Computed values

SrCa$_{3}$Cu$_{4}$N$_{4}$ (P$\bar{4}$2m, tetragonal) / r2SCAN / volume: 16 Å3/atom
BaLaPdGe (Pmmn, orthorhombic) / r2SCAN+rVV10 / volume: 29 Å3/atom
Th$_{2}$SnO$_{5}$ (P$\bar{3}$m1, trigonal) / r2SCAN / volume: 16 Å3/atom
KMo$_{4}$S$_{8}$ (P$\bar{1}$, triclinic) / r2SCAN / volume: 23 Å3/atom
CaAs$_{2}$O$_{6}$ (P$\bar{3}$1m, trigonal) / r2SCAN / volume: 12 Å3/atom
SiB6 (R-3m) / r2SCAN / volume: 10 Å3/atom; vs lab value: SiB6 (Pm-3m): volume 10.06 Å³/atom (diffraction)
La4InAlTiTa4O20 (P-1) / r2SCAN / volume: 15 Å3/atom
Cs$_{2}$InIrTe$_{2}$Se$_{2}$ (R$\bar{3}$m, rhombohedral) / r2SCAN / volume: 31 Å3/atom